## GaInZn2Sc2O8 (space group Cm)
r2SCAN results
computed band-gap energy: 2.3 eV

## MnPd2Li (space group Fm-3m), Bi substituting for Li, 1 in 8
PBEsol results
electronic DOS in a window of about ±0.4 eV centered on the Fermi energy: 0.367 states/eV per atom
degree of spin polarisation around EF: -19.33 %
maximum local spin moment: 3.821 Bohr magnetons

## Al5Ga (space group C2/m), (100) facet, 12.1 Å thick film
BLYP results
remark: doubtful: it includes the strain energy of another functional's geometry
surface energy σ: 0.3 J m-2

## LiGe2N3 (space group Cmc21), neutral interstitial Li (Li_i), 36 atoms/cell
LDA results
computed largest Eg near the Fermi energy: 2.963 eV
computed energy separation between the highest filled and lowest empty states: 0.000 eV
observed: undoped LiGe2N3 (Cmc21): band gap = 4.16 eV

## TaCu2LaBa2O8 (space group P4/mmm)
LAK results
electronic DOS in a window of about ±0.4 eV centered on the Fermi energy: 0.129 states/eV per atom

## SnZnIrRu (space group P4mm), (110) facet, 4.4 Å thick film
PBEsol results
surface energy σ: 1.6 J m-2

## Pt2PdCs2S4 (space group C2/m)
PBEsol results
polycrystalline transverse sound velocity: 1.261 km s⁻¹
Debye temperature from elastic constants: 141.3 K

## RuCuAl4 (space group I422), (100) surface, 11.9 Å film
r2SCAN results
surface energy σ: 1.8 J m-2

## Cu2O (space group Pn-3m), (111) surface, 4.9 Å film
LDA results
remark: doubtful: it includes the strain energy of another functional's geometry
surface energy σ: 1.1 J m-2

## AlBN2 (space group R3m), Al-site Ge (GeAl), 1-in-7 replacement
r2SCAN+rVV10 results
remark: doubtful
total magnetization of the cell: 0.156 Bohr magnetons
maximum local spin moment: 0.008 Bohr magnetons

## Ga5AsSb4 (space group Imm2), (100) facet, 8.7 Å thick film
MACE-MPA-0 (machine-learned potential) results
surface energy σ: 0.4 J m-2

## HZO (space group P21/c), (001) facet, 10.8 Å thick film
PBE results
computed direct gap Eg,dir: 3.532 eV